Calculated properties

With DFT (r2SCAN), we obtain for the (001) surface of Ca8Mg2Rh [C2/m] (6.7 Å film) a vacuum work function of 3.04 eV. Calculations on a neutral Al-on-Mg antisite (site 3 of 3) in Mg5In6Al [Immm] (36-atom cell) with hybrid DFT (HSE06) yield a DOS near EF (about ±0.4 eV) of 0.359 states/eV per atom. Calculations on strontium titanate (SrTiO₃) [R3̄, rhombohedral] with r2SCAN+D3(BJ) yield an average volume per atom of 13.1 Å³/atom. When SrTiO3 (Pm-3m) is measured, the volume is 11.85 Å³/atom (diffraction). With HSE12s, we obtain for a Pt₂NiSi₄(101̄1) slab [R3̄m, rhombohedral] (9.7 Å thick layer) a theoretical band gap Eg of 0.00 eV. Calculations on Y₆AgAuZn₄ [I4/mmm, tetragonal] with DFT (r2SCAN) yield a formation energy per atom of -0.50 eV/atom. With DFT-PBEsol, we obtain for Rb₂SnBrCl₅ [I4mm, tetragonal] an average volume per atom of 29.5 Å³/atom. With PET-OMAD-S (machine-learned potential), we obtain for NbW₃ [Fm3̄m, cubic] (remark: without LO-TO splitting) a highest Γ-point phonon frequency of 232 1/cm. With r2SCAN+D4, we obtain for Cu₅AgO₂ [Cm, monoclinic] a theoretical band gap Eg of 0.00 eV.